Simulation summary

## Ca$_{2}$SiO$_{4}$ in P2$_{1}$/c, -4.5% strain applied along the [100] axis
DFT-PBEsol results
remark: doubtful
hole mass (harmonic mean over directions): 4.499 m_e

## WReO$_{6}$, 2D form
DFT-PBE results
remark: doubtful
work function: 6.84 eV

## hexagonal ZnSe
GW (G0W0@PBE) results
calculated band gap: 2.41 eV
experimental value: band gap 2.79 eV (wurtzite, 300 K, direct, light polarized normal to c, photoconductivity)

## Mg$_{2}$CdZn$_{2}$O$_{5}$ in Cm, R3m ordered phase, 40% dissimilar pairs
DFT-PBE results
lattice constant a: 5.752 Å
lattice constant b: 3.321 Å
lattice constant c: 13.91 Å
density: 4.691 g/cm³
mean distance to the nearest neighbour: 2.008 Å

## Ba2TiVO6 in P4/mmm
DFT-HSE06 results
largest spin moment on one atom: 0.973 μB

## ZrS$_{2}$, 2D form
HSE06@PBE results
calculated smallest direct gap: 2.312 eV

## ordered SnSe$_{0.5}$S$_{0.5}$, 2D form, using the Ge$_{2}$SeS cell parameters
DFT-PBE results
ionization potential: 4.06 eV

## HfMo$_{3}$N$_{4}$ in P$\bar{3}$m1, under +4.5% shear between [1$\bar{1}$00] and [0001]
DFT-PBE results
density of states within about 0.2 eV of the Fermi level: 0.368 states/eV per atom

## B1 GaN
DFT-PBEsol results
bulk modulus: 232 GPa
experimental value: bulk modulus 208 GPa (rock salt, high-pressure phase, bulk sample, high-pressure X-ray diffraction)

## ordered In$_{0.5}$Ga$_{0.5}$Se, 2D form
HSE06@PBE results
calculated band gap: 2.07 eV

## γ-CuTi-type TiAg, (001)-plane biaxial strain: +0.75%
DFT-PBE results
calculated band gap: 0.00 eV

## Y2Sc2GaN5 in C2/m, on the lattice of Y2Sc2InN5
DFT-r2SCAN results
hole mass (harmonic mean over directions): 0.475 m_e

## Ge$_{2}$SbGaTe$_{5}$ in P3m1, (0001)-plane biaxial strain: -2%
TPSS results
density of states within about 0.2 eV of the Fermi level: 0.326 states/eV per atom

## TlGaS$_{2}$ in P$\bar{6}$m2
PBE+D3(BJ) results
remark: doubtful
hole mass (harmonic mean over directions): 0.238 m_e

## WSSe in Cm, uniaxial ε_[010] = +3%, ε$_{⊥}$ = 0
GFN1-xTB (tight binding) results
hole mass (harmonic mean over directions): 0.610 m_e
energy relative to the unstrained cell: 8.958 meV/atom
uniaxial stress, positive in tension: 5.146 GPa

## ordered W$_{0.5}$Mo$_{0.5}$N in Pmm2, (001)-plane biaxial strain: +3%
DFT-PBEsol results
volume: 10.4 Å³ per atom

## ordered Ta$_{0.5}$Nb$_{0.5}$O$_{2}$ in P$\bar{4}$2$_{1}$m
DFT-PBE results
lattice constant a: 4.966 Å
lattice constant c: 5.836 Å
density: 7.795 g/cm³
mean distance to the nearest neighbour: 2.028 Å
shortest distance from Ta to its first shell of neighbours: 2.026 Å
longest distance from Ta to its first shell of neighbours: 2.070 Å

## TiSSe in R3m
DFT (LDA) results
formation energy: -1.19 eV per atom

## ordered Si$_{0.5}$Ge$_{0.5}$ in R$\bar{3}$m, +3% biaxial strain in (10$\bar{1}$0), no Poisson relaxation
DFT (LDA) results
remark: without LO-TO splitting
highest zone-center phonon frequency: 463 cm⁻¹
experimental value: Si0.5Ge0.5 (diamond-type random alloy, Fd-3m): highest zone-centre phonon 490 cm⁻¹ (film, 300 K, Raman scattering)

## GaNb$_{2}$AsS$_{4}$ in P$\bar{3}$m1
PET-OMat-S (machine-learned potential) results
volume: 20.0 Å³ per atom

## FeTaO$_{4}$ in P2$_{1}$/c
DFT-r2SCAN results
remark: not the ground state
lattice constant a: 5.585 Å
lattice constant b: 4.703 Å
lattice constant c: 5.607 Å
density: 7.429 g/cm³
mean distance to the nearest neighbour: 1.981 Å
β of the conventional cell: 114.0 °

## La2Si2O7 in Fd-3m, -2.4% uniaxial strain along [001], other dimensions held
r2SCAN+rVV10 results
energy relative to the unstrained cell: 6.867 meV/atom
uniaxial stress, positive in tension: -8.282 GPa

## MgCd2Zn3O6 in C222, +1% biaxial strain in the (010) plane, other dimensions held
HSE06@PBE results
calculated band gap: 1.99 eV

## alpha-Si$_{3}$N$_{4}$, (10$\bar{1}$0)-plane biaxial strain: -1.5%
GFN1-xTB (tight binding) results
calculated smallest direct gap: 4.720 eV
experimental value: unstrained Si3N4 (P31c): optical gap 5.6 eV (powder, diffuse reflectance edge)